{"compound": "monoclinic LaYO3 (lanthanum yttrium oxide)", "space_group": "No. 10", "system": "neutral point defect Y_i, 30 atoms per supercell", "method": "PBE", "remark": "doubtful: the moment doesn't fit the electron count, so bands are partly filled on this k-mesh", "computed largest energy gap near the Fermi level [eV]": 3.148, "computed E_gap (HOMO-LUMO) [eV]": 0.000}
{"compound": "3C-silicon carbide", "space_group": "No. 216", "system": "neutral point defect v_C, 54 atoms per supercell", "expt.": "undoped SiC (β (cubic, diamond-type), F-43m): band gap = 2.2 eV", "method": "revPBE", "computed largest energy gap near the Fermi level [eV]": 1.443, "computed E_gap (HOMO-LUMO) [eV]": 0.000}
{"compound": "monoclinic ordered Sn0.25Ge0.75S0.25Se0.75", "space_group": "No. 6", "method": "LDA", "computed largest energy gap near the Fermi level [eV]": 0.642, "computed E_gap (HOMO-LUMO) [eV]": 0.642}
{"compound": "trigonal CdHgZnS3", "space_group": "No. 156", "system": "point defect Mn_Zn, 1 in every 4, with +2% equibiaxial strain parallel to (0001) in the ordered crystal's frame", "method": "PBE", "computed largest energy gap near the Fermi level [eV]": 0.328, "computed E_gap (HOMO-LUMO) [eV]": 0.328}
{"compound": "trigonal ordered WSe1.5Te0.5", "space_group": "No. 156", "system": "neutral point defect Se_Te, 24 atoms per supercell", "method": "HSE06@PBE", "computed largest energy gap near the Fermi level [eV]": 1.321, "computed E_gap (HOMO-LUMO) [eV]": 1.321}
{"compound": "Ga2AsP", "space_group": "P-4m2", "system": "neutral Ga vacancy (next to 4 P), 32-atom cell", "expt.": "undoped Ga2AsP (alloy, F-43m): band gap = 2.0 eV (300 K)", "method": "r2SCAN", "computed largest energy gap near the Fermi level [eV]": 1.131, "computed E_gap (HOMO-LUMO) [eV]": 0.000}
{"compound": "wurtzite CdS", "space_group": "P63mc", "system": "Au substituting for Cd, 1 in 18", "expt.": "undoped CdS (wurtzite, P63mc): band gap = 2.5 eV", "method": "HSE06", "computed largest energy gap near the Fermi level [eV]": 1.153, "computed E_gap (HOMO-LUMO) [eV]": 0.671, "net spin magnetisation per cell [μB]": 1, "largest on-site spin moment [μB]": 0.274}
{"compound": "rhombohedral YAlO3 (yttrium orthoaluminate)", "space_group": "No. 155", "system": "neutral point defect Y_i, 40 atoms per supercell", "method": "PBE0", "computed largest energy gap near the Fermi level [eV]": 3.095, "computed E_gap (HOMO-LUMO) [eV]": 1.825, "net spin magnetisation per cell [μB]": 1, "largest on-site spin moment [μB]": 0.131}
{"compound": "trigonal WSeS (tungsten sulfoselenide)", "space_group": "No. 156", "system": "point defect Ta_W (next to 6 S), site fraction 1/12", "expt.": "WSeS (R3m): optical gap = 1.77 eV (film, 1 layer, 295 K, micro-photoluminescence peak)", "method": "LDA", "computed largest energy gap near the Fermi level [eV]": 0.417, "computed E_gap (HOMO-LUMO) [eV]": 0.000}
{"compound": "SiO2", "space_group": "C2", "system": "neutral O vacancy (site 4 of 5), 24-atom cell", "expt.": "undoped SiO2 (phase not stated): band gap = 9.0 eV (300 K)", "method": "HSE06@PBE", "computed largest energy gap near the Fermi level [eV]": 6.271, "computed E_gap (HOMO-LUMO) [eV]": 6.271}
{"compound": "monoclinic ordered In0.25Ga0.25Al0.5Sb", "space_group": "No. 6", "method": "HSE06@PBE", "computed largest energy gap near the Fermi level [eV]": 0.784, "computed E_gap (HOMO-LUMO) [eV]": 0.784}
{"compound": "ScAlN2", "space_group": "P-3m1", "method": "PBE0", "computed largest energy gap near the Fermi level [eV]": 2.006, "computed E_gap (HOMO-LUMO) [eV]": 2.006}
{"compound": "Mo2SSe3", "space_group": "P3m1", "system": "As substituting for Se (site 2 of 3), 1 in 12", "method": "LDA", "computed largest energy gap near the Fermi level [eV]": 0.592, "computed E_gap (HOMO-LUMO) [eV]": 0.000}
{"compound": "rock-salt barium oxide", "space_group": "No. 225", "system": "point defect Sr_Ba, site fraction 1/16", "expt.": "undoped BaO (NaCl structure, Fm-3m): band gap = 3.98 eV (2 K, direct, at X)", "method": "PBE", "computed largest energy gap near the Fermi level [eV]": 2.130, "computed E_gap (HOMO-LUMO) [eV]": 2.130}
{"compound": "Mg3Zn3S5Se", "space_group": "P3m1", "method": "r2SCAN", "computed largest energy gap near the Fermi level [eV]": 2.402, "computed E_gap (HOMO-LUMO) [eV]": 2.402}
{"compound": "O3-NaRhO2", "space_group": "No. 166", "system": "neutral point defect v_O, -3% biaxial strain in the (0001) plane, 28-atom supercell", "expt.": "undoped NaRhO2 (R-3m): band gap = 1.8 eV (298 K, UV-vis diffuse reflectance)", "method": "PBEsol", "computed largest energy gap near the Fermi level [eV]": 1.164, "computed E_gap (HOMO-LUMO) [eV]": 1.164}
{"compound": "BaLaAlO4", "space_group": "I4mm", "system": "neutral Ba vacancy, 35-atom cell", "method": "PBE", "computed largest energy gap near the Fermi level [eV]": 3.093, "computed E_gap (HOMO-LUMO) [eV]": 0.000}
{"compound": "tetragonal CuZn2GaS4", "space_group": "No. 121", "method": "PBEsol", "computed largest energy gap near the Fermi level [eV]": 1.235, "computed E_gap (HOMO-LUMO) [eV]": 1.235}
{"compound": "trigonal ordered In0.25Ga0.75Te0.25Se0.75", "space_group": "No. 156", "method": "PBE+D3(BJ)", "computed largest energy gap near the Fermi level [eV]": 0.246, "computed E_gap (HOMO-LUMO) [eV]": 0.246}
{"compound": "trigonal ordered Mg0.25Zn0.75S", "space_group": "No. 156", "system": "neutral point defect Cu_i, 32 atoms per supercell", "expt.": "Mg0.25Zn0.75S (alloy, P63mc): band gap = 3.95 eV (film, 300 K, optical transmission)", "method": "PBE", "computed largest energy gap near the Fermi level [eV]": 1.977, "computed E_gap (HOMO-LUMO) [eV]": 0.000}
{"compound": "W2S3Se", "space_group": "P3m1", "system": "neutral S vacancy (site 1 of 3), 24-atom cell", "method": "HSE06@PBE", "computed largest energy gap near the Fermi level [eV]": 0.779, "computed E_gap (HOMO-LUMO) [eV]": 0.779}
{"compound": "monoclinic ordered Ge0.25Si0.75", "space_group": "No. 6", "method": "PBE", "computed largest energy gap near the Fermi level [eV]": 0.532, "computed E_gap (HOMO-LUMO) [eV]": 0.532}
{"compound": "rhombohedral Na3AuS2", "space_group": "No. 167", "system": "point defect Ni_Au, site fraction 1/4", "method": "PBEsol", "computed largest energy gap near the Fermi level [eV]": 1.604, "computed E_gap (HOMO-LUMO) [eV]": 0.000}
{"compound": "rhombohedral ordered ZnSn0.5Ge0.5O3", "space_group": "No. 146", "system": "neutral point defect Sn_Ge, 40 atoms per supercell", "method": "HSE06@PBE", "computed largest energy gap near the Fermi level [eV]": 2.999, "computed E_gap (HOMO-LUMO) [eV]": 2.999}
{"compound": "KFeSe2", "space_group": "C2/c", "expt.": "ordered moment = 3 μB (for Fe, moment perpendicular to chain)", "method": "HSEsol", "computed largest energy gap near the Fermi level [eV]": 2.002, "computed E_gap (HOMO-LUMO) [eV]": 2.002, "largest on-site spin moment [μB]": 3.610}
{"compound": "KCoO2", "space_group": "Cmme", "system": "Pb substituting for Co, 1 in 8", "method": "HSE06", "computed largest energy gap near the Fermi level [eV]": 1.511, "computed E_gap (HOMO-LUMO) [eV]": 1.511, "net spin magnetisation per cell [μB]": 3, "largest on-site spin moment [μB]": 2.767}
{"compound": "zinc-blende GaN", "space_group": "F-43m", "expt.": "band gap = 3.23 eV (β, 300 K, direct)", "method": "AM05", "computed largest energy gap near the Fermi level [eV]": 1.904, "computed E_gap (HOMO-LUMO) [eV]": 1.904}
{"compound": "monoclinic ordered Mg0.5Zn0.5S0.75Se0.25", "space_group": "No. 8", "system": "at a (10-10) biaxial strain of +1.6%, indices referred to the ordered structure's axes", "method": "HSE06", "computed largest energy gap near the Fermi level [eV]": 2.982, "computed E_gap (HOMO-LUMO) [eV]": 2.982}
{"compound": "rhombohedral ordered Ge1.5Si1.5N4", "space_group": "No. 146", "method": "PBEsol", "computed largest energy gap near the Fermi level [eV]": 2.824, "computed E_gap (HOMO-LUMO) [eV]": 2.824}
{"compound": "rhombohedral ordered Mg0.5Zn0.5Si0.5Ge0.5O3", "space_group": "No. 146", "method": "HSE06@PBE", "computed largest energy gap near the Fermi level [eV]": 5.223, "computed E_gap (HOMO-LUMO) [eV]": 5.223}
{"compound": "orthorhombic Mg3SSe2", "space_group": "No. 44", "method": "HSE06", "computed largest energy gap near the Fermi level [eV]": 3.816, "computed E_gap (HOMO-LUMO) [eV]": 3.816}
{"compound": "tetragonal PbSiC2", "space_group": "No. 115", "system": "neutral point defect v_Si, 32 atoms per supercell", "method": "PBE", "remark": "doubtful: the moment doesn't fit the electron count, so bands are partly filled on this k-mesh", "computed largest energy gap near the Fermi level [eV]": 0.467, "computed E_gap (HOMO-LUMO) [eV]": 0.000}